{"compound": "CdTeSe", "space_group": "P2_13", "method": "r2SCAN+rVV10", "E_form [eV/atom]": -0.38}
{"compound": "TiTaO4", "space_group": "I-4m2", "system": "(100) surface plane", "method": "PBEsol", "surface energy per unit area [J m⁻²]": 0.93}
{"compound": "SnBi2Sb2", "space_group": "P-3m1", "method": "r2SCAN", "shear modulus G [GPa]": 20, "Young's modulus (Y) [GPa]": 50}
{"compound": "PtAu2Al6", "space_group": "I4/mmm", "method": "r2SCAN", "cell volume per atom [Å^3/atom]": 17.8}
{"compound": "Zr3Nb2Ir3", "space_group": "P6_3/mcm", "method": "r2SCAN", "net magnetic moment μ [μ_B/atom]": 0.00}
{"compound": "TlFe3Te3", "space_group": "P2_1/m", "method": "r2SCAN", "cell volume per atom [Å^3/atom]": 24.4, "experiment": "TlFe3Te3 (P63/m): volume = 22.84 Å³/atom (diffraction)"}
{"compound": "SbB3O6", "space_group": "C2", "method": "r2SCAN", "density [g cm⁻³]": 3.76, "formation energy ΔE_cp relative to the most competing phases [meV atom⁻¹]": -26, "E_coh per atom [eV/atom]": 6.10}
{"compound": "Mg2SiO4 (magnesium orthosilicate)", "space_group": "P-3m1", "system": "(02-21) surface plane", "method": "r2SCAN", "remark": "may be polar", "surface energy per unit area [J m⁻²]": 1.63}
{"compound": "TlGeTe2", "space_group": "Pbam", "method": "r2SCAN+rVV10", "density [g cm⁻³]": 6.41, "formation energy ΔE_cp relative to the most competing phases [meV atom⁻¹]": 46, "E_coh per atom [eV/atom]": 3.01}
{"compound": "NaHfS2", "space_group": "P6_3/mmc", "method": "r2SCAN", "lowest Drude plasma frequency in any crystal direction [eV]": 0.99, "maximum directional plasma frequency ω_p,max [eV]": 1.56, "resistivity scaling figure of merit ρ_0 × λ [10⁻¹⁶ Ω m²]": 68.0, "ρλ along the best axis [10⁻¹⁶ Ω m²]": 52.9, "(ρλ)_max (worst axis) [10⁻¹⁶ Ω m²]": 158.6, "√⟨v_F²⟩ [10⁵ m/s]": 2.28}
{"compound": "Ta6Si2O9N2", "space_group": "P-3m1", "method": "PBEsol", "shear modulus G [GPa]": 120, "Young's modulus (Y) [GPa]": 311}
{"compound": "ZrAl8C7", "space_group": "R-3m", "method": "HSE06", "E_form [eV/atom]": -0.28}
{"compound": "Na2TaNbO4", "space_group": "P-6m2", "system": "temperature: 300", "method": "HSE06", "mean lattice contribution to the thermal conductivity at 300 K with all elements monoisotopic (Boltzmann equation, HSE06) [W/m-K]": 33.62, "four-phonon scattering rate normalized to the total rate for heat-carrying phonons at 300 K (BTE at the HSE06 level) [%]": 7.3, "cutoff MFP giving half of the total lattice thermal conductivity at 300 K by the BTE with the HSE06 hybrid functional [nm]": 54.9}
{"compound": "Nb12GaGe3", "space_group": "Fm-3", "system": "(111) surface plane", "method": "r2SCAN", "surface energy per unit area [J m⁻²]": 2.01}
{"compound": "ScAlO3 (scandium aluminate)", "space_group": "C2/m", "method": "r2SCAN", "density [g cm⁻³]": 3.55, "formation energy ΔE_cp relative to the most competing phases [meV atom⁻¹]": 30, "E_coh per atom [eV/atom]": 6.78, "experiment": "ScAlO3 (perovskite, Pnma): density = 4.28 g/cm³"}
{"compound": "Ra4Hg2SnBi", "space_group": "P4/mmm", "method": "PBEsol", "E_form [eV/atom]": -0.61}